Calculations on TiPtAl2 (space group P4/mmm, No. 123) with r2SCAN meta-GGA yield a ΘD (elastic) of 420.4 K.
When unstrained KNbO3 (Amm2) is measured, the static permittivity is 1000 (component relevant to r42). With DFT (PBEsol), we obtain for KNbO3 (space group Amm2) (+2.25% shear strain between [001] and [100]) a total (electronic + ionic) dielectric constant of 61.
When SiSe2 (bulk chain structure of edge-sharing tetrahedra, Ibam) at ambient pressure is measured, the highest zone-centre phonon is 515 cm⁻¹ (Raman). With DFT-LDA, we obtain for silicon diselenide (SiSe2) (space group Ibam, No. 72) (at a pressure of 2 GPa) (remark: doubtful: it relaxed to a cell whose proportions differ from the given one's by over 8%; without LO-TO splitting) a top zone-centre optical mode of 505 cm-1.
Calculations on K2PdF3Cl (space group Amm2) with mBEEF yield a heat of formation of -2.2 eV per atom.
Calculations on half-Heusler TaRhSn (ε_biax = +4.5% in the (001) plane) with DFT (PBEsol) yield a strain energy Es of 61.38 meV per atom and a direction-averaged in-plane stress σip (positive for tension) of 11.13 GPa.
With DFT (PBEsol), we obtain for MgTiRu2 (space group P4/mmm, No. 123) a minimum optical phonon frequency ω_min at the Γ point (imaginary modes negative) of 140.0 cm-1, a ρph(300 K) in the ab plane of 14.63 μΩ-cm, a ρc (phonon-limited, 300 K) of 18.85 μΩ-cm, an electron-phonon mass enhancement parameter λ of 0.518 and an electronic mean free path at T = 300 K of 5.322 nm.
With PET-OMat-S (machine-learned potential), we obtain for Al3As2Sb (space group P63mc) an elastic modulus C44 of 28.15 GPa, a VRH Poisson's ratio of 0.262, a HV (empirical estimate) of 5.055 GPa, an isotropic aggregate VP of 5.225 km s⁻¹, a polycrystalline transverse sound velocity of 2.969 km s⁻¹ and a ΘD (elastic) of 333.0 K.
Calculations on MgCdZn3Se5 (space group Imm2) with MACE-MPA-0 (machine-learned potential) yield a shear modulus (VRH average) of 20.14 GPa, an isotropic Young's modulus in the Voigt–Reuss–Hill (VRH) scheme of 53.25 GPa, a VRH Poisson's ratio of 0.322, an isotropic aggregate VP of 4.032 km s⁻¹, a polycrystalline transverse sound velocity of 2.067 km s⁻¹ and a ΘD (elastic) of 233.8 K.
With M08-SO, we obtain for MgMnC2O6 (space group R-3) a calculated band gap of 9.2 eV.
Calculations on Mg2WCu3 (space group P4/mmm, No. 123) with r2SCAN meta-GGA yield an average DOS within approximately ±0.2 eV of the Fermi level of 0.386 states/eV per atom, a Drude plasma energy ħω_p averaged over directions of 6.352 eV, a bare in-plane plasma frequency ωp,ab of 6.877 eV, an ωp ∥ c of 5.143 eV, a directionally averaged resistivity–mean free path product of 9.428 10⁻¹⁶ Ω m² and a resistivity–mean free path product in the basal plane of 8.541 10⁻¹⁶ Ω m².
With DFT (PBEsol), we obtain for MoAu5 (space group C2/m, No. 12) a mean atomic volume of 17 Å³ per atom.
In experiments on CrSi2 (P6222), the band gap is 0.3 eV (approximate value). With r2SCAN meta-GGA, we obtain for C40 chromium disilicide (space group P6222, No. 180) a calculated band gap of 0.6 eV.
With r2SCAN+D3(BJ), we obtain for Hf3S4Te2 (space group P3m1, No. 156) (remark: without LO-TO splitting) a top zone-centre optical mode of 316 cm-1.
With N12-SX, we obtain for MgCa2F6 (space group P-31m, No. 162) (uniaxial strain ∥ [0001]: +3%) a calculated lowest direct band-gap energy E_dir of 9.341 eV.
Calculations on Sb4S2Te3Se (space group Pm, No. 6) with PET-MAD-S 1.6+D3(BJ) (machine-learned potential) yield a heat of formation of -0.2 eV per atom.
Calculations on Ca3Hg2Ga (space group P4/mmm, No. 123) with DFT (PBEsol) yield a B0 of 42 GPa.
Calculations on strontium aluminate (SrAl2O4) (space group Pnma, No. 62) (at a pressure of 5 GPa) with r2SCAN meta-GGA yield a largest Sr–ligand distance in the first coordination shell of 2.573 Å and a (V − V0)/V0 of -2.522 %.
With PET-OMat-S (machine-learned potential), we obtain for Ti2WAl9 (space group Fmmm, No. 69) a minimum optical phonon frequency ω_min at the Γ point (imaginary modes negative) of 114.5 cm-1.
When unstrained AgAuCl4 (C2/c) is measured, the volume is 24.88 Å³/atom (diffraction). With r2SCAN+D3(BJ)-ATM+SOC, we obtain for AgAuCl4 (space group C2/c) (+1% biaxial strain in the (001) plane) a mean atomic volume of 25 Å³ per atom.
Calculations on CaAl2SeTe3 (space group P1, No. 1) with HSE06 hybrid DFT yield a mean atomic volume of 33 Å³ per atom.
With DFT-LDA, we obtain for MnNi3Ga2 (space group P-3m1) a heat of formation of -0.3 eV per atom.
With DFT (PBEsol), we obtain for Nb2MoRh (space group Fm-3m, No. 225) a mean atomic volume of 16 Å³ per atom.
With DFT (PBEsol), we obtain for InB4P4Sb (space group Imm2, No. 44) a mean atomic volume of 15 Å³ per atom.
Calculations on SrCu2 (space group Fd-3m, No. 227) with DFT-LDA yield a mean atomic volume of 18 Å³ per atom.